DFT results

Task: estimate the DFT (PBE) result for trigonal GeSiCSn [P3m1] (remark: doubtful: it includes the strain energy of another functional's geometry).
Answer: energy of formation 0.51 eV per atom

Task: estimate the Stillinger-Weber (force field) result for zinc-blende ZnS [F-43m] (-0.5% biaxial strain in the (001) plane) (remark: without LO-TO splitting).
Answer: top optical phonon 475 cm⁻¹
Experiment gives unstrained ZnS (F-43m) a highest zone-centre phonon of 277 cm⁻¹ (Raman scattering at room temperature).

Q: What does DFT (PBE) give for Mn2SeTe [P-6m2] (-1.2% biaxial strain in the (0001) plane)?
A: The volume is 20.8 Å³ per atom.

Task: estimate the vdW-DF-cx result for orthorhombic ordered Zr0.5Ti0.5Si [Cmmm].
Answer: energy of formation -0.59 eV per atom

Task: estimate the DFT (PBE) result for orthorhombic ordered In0.75Al0.25Sb0.25P0.75 [Pmm2].
Answer: volume 27.2 Å³ per atom

Q: What does MACE-MPA-0 (machine-learned potential) give for cubic Ni2Ta3Si [Fd-3m] (at 10 gigapascals)?
A: The volume is 14.0 Å³ per atom.

Task: estimate the GFN1-xTB (tight binding) result for 3C-SiC [F-43m].
Answer: energy relative to the P63mc (form 1) structure -21.28 meV/atom

Task: estimate the AM05 result for Ba2YCu3O8 [P4/mmm] (+1.5% biaxial strain in the (100) plane, other dimensions held).
Answer: density of states within about 0.4 eV of the Fermi level 0.599 states/eV per atom

Q: What does MEAM (force field) give for cubic Co (cobalt) [P4132]?
A: The volume is 11.3 Å³ per atom.
In experiments on Co (Fm-3m), the volume is 11.13 Å³/atom (diffraction).

Q: What does PBEsol+D3 give for a 2D sheet of HgPbSe2 (remark: doubtful)?
A: The ionization potential is 5.76 eV.

Task: estimate the SevenNet-l3i5 (machine-learned potential) result for tetragonal barium titanate [P4mm].
Answer: lowest optical phonon at the zone centre (negative if imaginary) -154.5 cm⁻¹

Task: estimate the vdW-DF result for a 2D sheet of WNbSe4 (under an in-plane biaxial strain of +1.5%).
Answer: density of states within about 0.2 eV of the Fermi level 0.537 states/eV per atom

Task: estimate the WC result for hexagonal MnTe (manganese telluride) [P63/mmc] ((11-20) biaxial strain, ε = +3%).
Answer: net moment 0.00 μB per atom

Q: What does r²SCAN+D3(BJ) give for ZnSn3O4 [P4mm]?
A: The calculated band gap is 1.16 eV.

Q: What does DFT (PBEsol) give for tetragonal ordered Cd0.5Hg0.5S [P-4m2] (uniaxial strain ∥ [110]: +1%)?
A: The volume is 25.2 Å³ per atom.

Task: estimate the PET-MAD-S 1.6 (machine-learned potential) result for orthorhombic CuBe2H6 [C222] (remark: without LO-TO splitting).
Answer: top optical phonon 2217 cm⁻¹

Task: estimate the optB88-vdW result for TiS [P63/mmc] (+0.5% uniaxial strain along [0001]).
Answer: density of states within about 0.2 eV of the Fermi level 0.611 states/eV per atom and mean Fermi velocity 2.607 10⁵ m/s

Task: estimate the DFT (PBE) result for NaPd3 [I4/mmm] (+1% biaxial strain in the (001) plane).
Answer: density of states within about 0.2 eV of the Fermi level 1.191 states/eV per atom and mean Fermi velocity 2.028 10⁵ m/s

Q: What does DFT (PBEsol) give for α-cristobalite silica?
A: The lowest optical phonon at the zone centre (negative if imaginary) is 43.92 cm⁻¹, the mean electronic relative permittivity is 2.252, the long-wavelength refractive index (mean over directions) is 1.501 and the birefringence (extraordinary less ordinary index) is -0.004.
Measurements on SiO2 (P41212) find an electronic permittivity of 2.21 (in the basal plane), a refractive index of 1.52 (keatite, at 589 nm, single listed value) and a size of the birefringence of 0.003 (α-cristobalite, single crystal, average value for the natural mineral).

Task: estimate the DFT (PBE) result for cubic double perovskite TaBiBa2O6.
Answer: calculated band gap 2.70 eV
When TaBiBa2O6 (R-3) is measured, the band gap is 3.2 eV (film, 40 nm, optical absorption).

Task: estimate the DFT (PBEsol) result for monoclinic NbTaScYO8 [P2].
Answer: volume 12.0 Å³ per atom

Task: estimate the DFT (PBE) result for a 2D sheet of ordered PbS0.5Se0.5 (remark: doubtful).
Answer: electron affinity 2.98 eV

Q: What does DFT (PBEsol) give for tetragonal TiPbO2Se [P4mm]?
A: The hole mass (harmonic mean over directions) is 0.514 m_e.

Q: What does DFT (PBEsol) give for trigonal PdTe2 (palladium ditelluride) [P-3m1] (shear strain of +1.12% between the [1-100] and [0001] directions)?
A: The mean distance to the nearest neighbour is 2.691 Å, the shortest distance from Te to its first shell of neighbours is 2.691 Å and the longest distance from Te to its first shell of neighbours is 2.700 Å.

Task: estimate the SevenNet-0 (machine-learned potential) result for rhombohedral ordered In0.8Ga0.2P0.6Sb0.4 [R3m] ((11-20) biaxial strain, ε = -3%).
Answer: energy relative to the unstrained cell 11.25 meV/atom and mean in-plane stress, positive in tension -1.947 GPa

Task: estimate the HSE03 result for rhombohedral GeSi13 [R3].
Answer: calculated smallest direct gap 1.909 eV

Task: estimate the HSE06@PBE result for cubic barium zirconate [Pm-3m].
Answer: calculated smallest direct gap 5.290 eV
When BaZrO3 (Pm-3m) is measured, the smallest direct gap is 4.86 eV (cubic perovskite, UV-visible transmittance).

Q: What does DFT (PBE) give for tetragonal SnPbCs2Br6 [P4/mmm] ((110) biaxial strain, ε = +2.4%)?
A: The volume is 43.4 Å³ per atom.

Q: What does DFT (PBEsol) give for a 2D sheet of TaS2 (tantalum disulfide) (under an in-plane biaxial strain of -1.5%)?
A: The density of states within about 0.2 eV of the Fermi level is 0.717 states/eV per atom, the energy relative to the unstrained cell is 7.565 meV/atom and the mean in-plane stress, positive in tension is -2.638 N/m.

Task: estimate the DFT (PBE) result for orthorhombic BiCuSCl2 [Cmcm] (uniaxial strain ∥ [010]: -2%).
Answer: lattice constant a 4.111 Å, lattice constant b 12.87 Å, lattice constant c 8.484 Å, density 5.556 g/cm³, mean distance to the nearest neighbour 2.559 Å and shortest distance from Bi to its first shell of neighbours 2.728 Å
In experiments on BiCuSCl2 (Cmcm), a = 3.969, b = 12.786, c = 8.597 Å (X-ray diffraction on powder and single crystals, on the paper's own axes).

Task: estimate the DFT (PBEsol) result for rhombohedral Ag4AsH [R-3m].
Answer: volume 15.3 Å³ per atom

Q: What does DFT (PBEsol) give for defect chalcopyrite zinc gallium telluride [I-4] (remark: without LO-TO splitting)?
A: The top optical phonon is 214 cm⁻¹.